Simulation summary

Q: What does DFT (LDA) give for BaMg2 (P63/mmc)?
A: The V/N is 30.9 Å³ per atom.
Experimentally, it has a volume of 34.16 Å³/atom (diffraction).